Computed values

* TaCo4Cu in F-43m, cubic: PET-OMat-S (machine-learned potential) (remark: without LO-TO splitting) top optical phonon 394 cm⁻¹
* GdAu2Pb in Fm-3m: r2SCAN (remark: without LO-TO splitting) top optical phonon 100 cm⁻¹
* C2H12F6N6Ti in C2/m, monoclinic, at a pressure of 2 GPa: rVV10 (remark: without LO-TO splitting) top optical phonon 3463 cm⁻¹
* cubic double perovskite Ba2YNbO6, +2.4% (001) biaxial strain, out-of-plane dimension fixed: r2SCAN (remark: without LO-TO splitting) top optical phonon 763 cm⁻¹ [observed: unstrained Ba2YNbO6 (Fm-3m): highest zone-centre phonon = 806 cm⁻¹ (powder, Raman)]
* InMnGe in P4/nmm, tetragonal: PBEsol (remark: without LO-TO splitting) top optical phonon 245 cm⁻¹
* Cu2MnGa in Fm-3m: MACE-MPA-0 (machine-learned potential) (remark: without LO-TO splitting) top optical phonon 198 cm⁻¹
* RbKZnTe in F-43m, cubic: r2SCAN (remark: without LO-TO splitting) top optical phonon 100 cm⁻¹
* MgCd2WN4 in I-42m, tetragonal: PET-MAD-S 1.6 (machine-learned potential) (remark: without LO-TO splitting) top optical phonon 846 cm⁻¹
* K6AsBi in P-6m2, hexagonal: WC (remark: without LO-TO splitting) top optical phonon 144 cm⁻¹
* LaAsO3 in R3m: MACE-MPA-0 (machine-learned potential) (remark: without LO-TO splitting) top optical phonon 702 cm⁻¹
* Ti2CoAl5 in C2/m, monoclinic: PBEsol (remark: without LO-TO splitting) top optical phonon 414 cm⁻¹
* Nb4Ru5Ag in C2/m, monoclinic: PET-MAD-S 1.6 (machine-learned potential) (remark: without LO-TO splitting) top optical phonon 230 cm⁻¹
* In4Te2SeS in R3m: rVV10 (remark: without LO-TO splitting) top optical phonon 214 cm⁻¹
* Cd4S2SeTe in P3m1, trigonal, -2% axial strain in the [0001] direction: Stillinger-Weber (force field) (remark: without LO-TO splitting) top optical phonon 363 cm⁻¹
* SbCl5 in P21/c, monoclinic, at a pressure of 3 GPa: rVV10 (remark: without LO-TO splitting) top optical phonon 362 cm⁻¹
* CsLuTe2 in P63/mmc, hexagonal: MACE-MPA-0 (machine-learned potential) (remark: without LO-TO splitting) top optical phonon 134 cm⁻¹